First-principles data

r²SCAN+rVV10 run on K₅Cu₃Br₉ (No. 8) finished: magnetic moment per atom = 0.00 μ_B/atom
DFT-HSE06 run on BaMgAsF (No. 129) finished: theoretical minimum direct band gap = 2.20 eV
vdW-DF3-opt2 run on α-TiNBr (Pmmn) finished: theoretical density = 4.32 g/cc, signed distance to the hull of all other phases (positive above) = -32 meV/atom
DD-RSH-CAM with spin-orbit coupling run on Zn₂TeS (No. 26) finished: theoretical bandgap energy = 2.51 eV; vs experiment: ZnS0.5Te0.5 (alloy): band gap = 2.36 eV
DFT-PBE run on CsMnAs (P4/nmm) finished: E_f = -0.35 eV per atom
phonons alone in PBEsol, with the spins held in order, at 300 K run on Co₂VSi (No. 225) finished: phonon-limited electrical resistivity at 300 K = 64.56 μΩ-cm, phonon-limited electron mean free path at 300 K = 1.9 nm
DFT-r2SCAN run on rubidium zirconate (No. 36) finished: theoretical density = 4.39 g/cc, signed distance to the hull of all other phases (positive above) = -48 meV/atom, energy of cohesion = 5.28 eV per atom
DFT-PBE run on La₃MnBi₅ (No. 193) finished: V/N = 30.3 Å^3/atom; vs experiment: volume = 29.46 Å³/atom (193 K, diffraction)
DFT-HSE06 run on SrBr₂·2H₂O (No. 12) finished: theoretical minimum direct band gap = 5.75 eV
DFT-HSE06 run on CsLaIrH₅ (No. 129) finished: theoretical minimum direct band gap = 0.62 eV
DFT-HSE06 run on Li2ZrF6 (P-31m) finished: theoretical minimum direct band gap = 9.23 eV, theoretical density = 3.62 g/cc
DFT-HSE06 run on KBeAs (P213) finished: theoretical bandgap energy = 1.93 eV